Calculated properties

Calculations on NiMnO2 (space group #166) with r2SCAN+U yield a net spin moment of 0.00 Bohr magnetons per atom.

Experiment gives Rb2Se (Fm-3m) a volume of 42.97 Å³/atom (diffraction). With r2SCAN+rVV10, we obtain for antifluorite Rb2Se (space group #225) an atomic volume of 42.3 Å³ per atom.

With HSE06, we obtain for Zr24Sn7RuO64 (space group P-43m) a bandgap calculated with spin–orbit coupling (SOC) of 3.69 eV.

Calculations on LiPd3O4 (space group Pmmm) with r2SCAN yield a K_0 of 140 GPa.

With r2SCAN, we obtain for Mg13In4Al12 (space group I-43m) a signed distance to the hull of all other phases (positive above) of 72 meV per atom and a D(E_F) of 0.40 per eV per atom.

With PBEsol, at the ground state's structure, we obtain for La2Gd2Si2O7S3 (space group #141) an estimated energy separation from the Ce³⁺ 5d state to the conduction band minimum of 0.34 eV.

In the lab, BiTaO4 (phase not stated) shows a density of 9.149 g/cm³ (from XRD lattice parameters). Calculations on BiTaO4 (space group #60) with r2SCAN yield a ρ of 8.83 g/cm³, a signed distance to the hull of all other phases (positive above) of 31 meV per atom and a cohesive energy of the solid of 6.00 eV/atom.

With HSE06, we obtain for ordered Ge0.1Si0.9 (space group #55) (no spin) an atomic volume of 20.6 Å³ per atom.

With r2SCAN, we obtain for the (11-20) surface of InGaTeO6 (space group P321) a surface energy per unit area of 1.23 J/m^2.

With r2SCAN+rVV10, we obtain for SnIr2Te2S (space group #7) a ΔE_f of -0.45 eV/atom.

With HSE06, we obtain for CsBO2 (space group Pnma) a calculated min. direct gap of 5.48 eV.

With r2SCAN, we obtain for KBaSnNbO6 (space group F-43m) a ΔE_f of -2.63 eV/atom.